{"formula": "trigonal Al2BAs3", "sg": "P3m1", "case": "+0.5% uniaxial strain along [0001]", "xc": "HSE06", "calculated min. direct gap [eV]": 1.218}
{"formula": "YAgSe2", "sg": "P-421m", "xc": "GW (G₀W₀@r2SCAN)", "calculated min. direct gap [eV]": 1.886}
{"formula": "tetragonal InAlP2", "sg": "P-4m2", "case": "+1.5% biaxial strain in the (100) plane", "xc": "LDA+SOC", "calculated min. direct gap [eV]": 1.090, "experiment": "In0.5Al0.5P (zincblende random alloy, F-43m): smallest direct gap 2.6 eV (film, low-temperature optical absorption)"}
{"formula": "rhombohedral SnPb3SeTe3", "sg": "R3m", "xc": "r2SCAN0", "calculated min. direct gap [eV]": 1.495}
{"formula": "monoclinic InGa2AlSb2As2", "sg": "Cm", "case": "-2% uniaxial strain along [001]", "xc": "SCAN", "calculated min. direct gap [eV]": 0.308}
{"formula": "rhombohedral BiGaO3", "sg": "R3c", "xc": "HSE06", "calculated min. direct gap [eV]": 4.465}
{"formula": "rhombohedral ZnAlSbTe", "sg": "R3m", "xc": "evGW0@r2SCAN", "calculated min. direct gap [eV]": 2.353}
{"formula": "caesium silver indium chloride double perovskite", "sg": "Fm-3m", "case": "on the lattice of Cs2AgBiCl6", "xc": "HSE06@PBE", "calculated min. direct gap [eV]": 2.387}